DFT results

With r2SCAN+rVV10, we obtain for PbSc<sub>2</sub>Se<sub>4</sub> in Pnma a V/N of 24.4 Å^3/atom.
With r²SCAN, we obtain for Pb2InTaO6 in R3 a V/N of 13.9 Å^3/atom.
Calculations on Ac3GeBr3 in Pm-3m with r2SCAN+rVV10 yield a V/N of 36.2 Å^3/atom.
Calculations on KTlCN2 in Cm with r²SCAN yield a V/N of 18.8 Å^3/atom.
With rev-vdW-DF2, we obtain for Ba<sub>2</sub>HgTeF<sub>4</sub> in P3m1 a V/N of 24.7 Å^3/atom.
Calculations on Ta<sub>2</sub>WAlC<sub>2</sub> in P6<sub>3</sub>/mmc with r²SCAN yield a V/N of 13.0 Å^3/atom.
With r²SCAN, we obtain for ZrCoGeH in P4/nmm a V/N of 12.0 Å^3/atom.
With r²SCAN, we obtain for BaSr<sub>2</sub>Au in R-3m a V/N of 48.3 Å^3/atom.
With HSE, we obtain for RbBaInAs<sub>2</sub> in Ima2 a V/N of 34.4 Å^3/atom.
Calculations on PbGe2S3 in Cmc21 with vdW-DF3-opt2 yield a V/N of 22.8 Å^3/atom.
Calculations on LiCdSb in P6<sub>3</sub>mc with r2SCAN+rVV10 yield a V/N of 24.0 Å^3/atom.
Calculations on La4Th in I4/mmm with r2SCAN+rVV10 yield a V/N of 34.8 Å^3/atom.
With r²SCAN, we obtain for Mg<sub>2</sub>ZnP<sub>2</sub> in P3m1 a V/N of 18.3 Å^3/atom.
Calculations on Zr<sub>3</sub>In<sub>4</sub> in P4/mbm with r²SCAN yield a V/N of 23.8 Å^3/atom.
With rev-vdW-DF2, we obtain for beta-BiI a V/N of 40.6 Å^3/atom. When BiI (C2/m) is measured, the volume is 39.78 Å³/atom (diffraction).
With r²SCAN, we obtain for SrAu<sub>3</sub>Ge in I4mm a V/N of 22.3 Å^3/atom. Measurements on SrAu3Ge (P4/nmm) find a volume of 21.52 Å³/atom (110 K, diffraction).
Calculations on Th<sub>2</sub>PoO<sub>6</sub> in Imm2 with GGA-PBEsol yield a V/N of 14.1 Å^3/atom.
Calculations on CaCrN<sub>2</sub> in I-42d with r²SCAN yield a V/N of 13.1 Å^3/atom.
Calculations on BaCdSbP in P4/nmm with GGA-PBEsol yield a V/N of 27.3 Å^3/atom.
Calculations on RbMnS<sub>2</sub> in C2/c with r2SCAN+rVV10 yield a V/N of 27.4 Å^3/atom.
Calculations on Sr2SiS4 in P21 with r2SCAN+rVV10 yield a V/N of 24.1 Å^3/atom.
Calculations on InSiP2N5 in P212121 with r²SCAN yield a V/N of 11.7 Å^3/atom.
Calculations on γ-GaSe in R3m with r2SCAN+rVV10 yield a V/N of 24.5 Å^3/atom. Experimentally, GaSe (P63/mmc) has a volume of 24.13 Å³/atom (diffraction).
Calculations on Hf<sub>5</sub>Tc<sub>2</sub>Ni<sub>3</sub>Sb<sub>5</sub> in C2 with r²SCAN yield a V/N of 19.8 Å^3/atom.
With r2SCAN+rVV10, we obtain for CaPtN in Pmmm a V/N of 16.6 Å^3/atom.
Calculations on MgSiP<sub>2</sub> in P-4m2 with r²SCAN yield a V/N of 20.8 Å^3/atom. When MgSiP2 (I-42d) is measured, the volume is 20.65 Å³/atom (diffraction).
Calculations on KTaP<sub>2</sub>O<sub>6</sub>(P<sub>2</sub>O<sub>7</sub>) in P2<sub>1</sub>2<sub>1</sub>2<sub>1</sub> with r²SCAN yield a V/N of 14.1 Å^3/atom.
With r2SCAN+rVV10, we obtain for SnGeS2 in Pmn21 a V/N of 22.7 Å^3/atom.
With r²SCAN, we obtain for RbMgSF in P3m1 a V/N of 23.5 Å^3/atom.
Calculations on NiGa<sub>2</sub>Se<sub>2</sub> in R3m with r²SCAN yield a V/N of 20.4 Å^3/atom.
Calculations on SrIn<sub>2</sub> in P6<sub>3</sub>/mmc with r2SCAN+rVV10 yield a V/N of 29.2 Å^3/atom.
With GGA-PBEsol, we obtain for TiRuTe in F-43m a V/N of 18.6 Å^3/atom.